scheelite WSrO$_4$ (space group I4$_1$/a, no. 88), +0.8% [110] uniaxial strain | DFT (PBEsol) (remark: without LO-TO splitting) | highest optical phonon frequency at Γ 914 cm-1; vs experiment: unstrained WSrO4 (I41/a): highest zone-centre phonon 921 cm⁻¹ (room-temperature Raman scattering)
Cu$_2$TiSb (space group P4/mmm, no. 123) | HSE06 hybrid DFT | calculated E$_{gap}$ 0.00 eV
WAg$_2$S$_4$ (space group I-42m, no. 121), at the lattice parameters of Ag$_2$WSe$_4$ | rVV10 | calculated minimum direct band gap 1.644 eV
Ca2In2S5 (space group P-3m1) | r²SCAN+D3(BJ)-ATM | cell volume per atom 25.0 Å^3/atom